Computed values

1. SnHfSrBaO<sub>6</sub> [Pmmm, #47], -0.8% [010] uniaxial strain: HSE06@PBE calculated smallest direct gap 5.438 eV
2. TiGeC<sub>2</sub> [P6<sub>3</sub>mc, #186]: PBEsol calculated smallest direct gap 1.223 eV
3. NbSe<sub>2</sub>Br<sub>2</sub> [C2/m, #12], +3.6% biaxial strain in (001), no Poisson relaxation: PBE+D3(BJ) (remark: doubtful) hole mass (harmonic mean over directions) 1.569 m_e
4. In<sub>3</sub>La [Pm-3m, #221]: r2SCAN+SOC volume 27.1 Å³ per atom
5. gallium monoarsenide (GaAs): Tersoff (force field) shear modulus (Hill average) 38.61 GPa, Young's modulus (Hill average) 98.58 GPa, elastic constant C11 123.9 GPa, elastic constant C12 48.32 GPa, elastic constant C44 39.18 GPa [experiment: shear modulus = 46.6 GPa, Young's modulus = 120 GPa (zincblende), C11 = 119 GPa (cubic, 298 K), C12 = 53.72 GPa (β-ZnS type, single crystal, 298 K), C44 = 59.4 GPa (zinc blende)]
6. GaScYN<sub>3</sub> [P3m1, #156], +1% [11-20] uniaxial strain: PBEsol volume 11.6 Å³ per atom
7. Ca<sub>4</sub>PSbO [Amm2, #38], ordering with Amm2 symmetry, 67% of pairs unlike: RPBE (remark: doubtful: it includes the strain energy of another functional's geometry) energy relative to the I4mm order 16.24 meV/atom
8. ZrSi<sub>5</sub>N<sub>8</sub> [I-4, #82]: PBE lattice constant a 6.715 Å, lattice constant c 6.657 Å, density 3.802 g/cm³, mean distance to the nearest neighbour 1.768 Å, shortest distance from N to its first shell of neighbours 1.715 Å, longest distance from N to its first shell of neighbours 1.826 Å
9. AlFe<sub>2</sub>Mo [I4/mmm, #139]: EAM (force field) (remark: doubtful) bulk modulus 147 GPa
10. Ti<sub>3</sub>C<sub>2</sub>Ge MAX phase, -0.75% biaxial strain parallel to (0001): PBEsol density of states within about 0.4 eV of the Fermi level 0.305 states/eV per atom, energy relative to the unstrained cell 1.846 meV/atom, mean in-plane stress, positive in tension -3.248 GPa
11. TaBiSr<sub>2</sub>O<sub>6</sub> [Pmm2, #25], at 8 GPa: PBE (remark: doubtful) hole mass (harmonic mean over directions) 1.306 m_e
12. AlGa<sub>2</sub>As<sub>3</sub> [Imm2, #44]: PBE+D3 hole mass (harmonic mean over directions) 0.117 m_e
13. TaW<sub>3</sub>O<sub>8</sub> [P2/m, #10]: WC density of states within about 0.4 eV of the Fermi level 0.386 states/eV per atom
14. Sn<sub>2</sub>CdO<sub>3</sub>, 2D sheet, using the MgSn<sub>2</sub>O<sub>3</sub> cell parameters: HSE06 ionization potential 5.24 eV
15. Ru<sub>2</sub>TiWO<sub>8</sub> [P2/m, #10]: PBE formation energy -1.73 eV per atom
16. Hf<sub>2</sub>Si<sub>2</sub>PI [P4mm, #99]: optB86b-vdW volume 19.3 Å³ per atom